| formula | symmetry | system | theory | remark | formation energy [eV per atom] | measured |
|---|---|---|---|---|---|---|
| Hf2HgC | Cmcm | - | PBEsol | - | -0.73 | - |
| As$_{7}$PS$_{12}$ | Pm | - | r2SCAN+D3(BJ) | - | -0.17 | - |
| Pb$_{5}$MgSeTe$_{5}$ | P3m1 | - | HSE06 | - | -0.56 | - |
| ZrTi$_{5}$AlSb$_{2}$ | Amm2 | - | r2SCAN-L | doubtful: it includes the strain energy of another functional's geometry | -0.40 | - |
| TaCo2 | I41/amd | - | SOGGA | doubtful: it includes the strain energy of another functional's geometry | -0.26 | - |
| Mg10SSeTe8 | #21 | - | GAM | doubtful: it includes the strain energy of another functional's geometry | -0.51 | - |
| Ti$_{5}$Cd$_{2}$ | C2/m | - | r2SCAN | - | 0.05 | - |
| B$_{4}$NP$_{2}$Sb | P3m1 | - | PBEsol | - | 0.13 | - |
| ordered SnS$_{0.75}$Te$_{0.25}$ | Cmmm | - | HSE06 | doubtful: it includes the strain energy of another functional's geometry | -0.28 | - |
| Ba$_{3}$SrCu$_{2}$O$_{6}$ | C2 | - | PBEsol | - | -2.10 | - |
| Nb$_{3}$TiSi$_{2}$Sn$_{2}$ | P$\bar{6}$m2 | - | OFR2 | doubtful: it includes the strain energy of another functional's geometry | -0.27 | - |
| K$_{4}$HgP$_{2}$ | R$\bar{3}$m | - | vdW-DF-cx | - | -0.49 | - |
| Ba$_{3}$HfZr$_{2}$Sb$_{6}$ | C2/m | - | r2SCAN+SOC | - | -0.99 | - |
| Mg$_{2}$Be$_{3}$S$_{4}$Se | Imm2 | - | PBEsol | - | -1.09 | - |
| Cu2Se3 | Cmcm | - | vdW-DF-cx | doubtful: it includes the strain energy of another functional's geometry | 0.11 | - |
| VInF$_{3}$ | Pm$\bar{3}$m | - | r2SCAN+rVV10 | doubtful: it includes the strain energy of another functional's geometry | -2.55 | - |
| GaAl4Sb5 | I-4m2 | - | r2SCAN | - | -0.25 | - |
| Cu4Ni | I4/mmm | - | LDA | - | 0.00 | - |
| MnZnS$_{2}$ | P3m1 | magnetic ordering: ferromagnetic | PBEsol | - | -0.60 | - |
| Dy$_{2}$PrFe$_{3}$Ga | Cmcm | - | PBE | - | -0.12 | - |
| MnAg$_{2}$Sn | Fm$\bar{3}$m | - | PBEsol | - | 0.18 | - |
| CaSnC$_{2}$O$_{6}$ | R$\bar{3}$ | - | TM | - | -1.82 | - |
| AuSn | P6/mmm | - | SCAN+rVV10 | doubtful: it includes the strain energy of another functional's geometry | 0.07 | AuSn (P63/mmc): formation enthalpy -30.5 kJ/mol, or -0.158 eV per atom (at 273 K, by metal solution calorimetry) |
| Ru2As3P | Pm | - | PBEsol | - | -0.48 | - |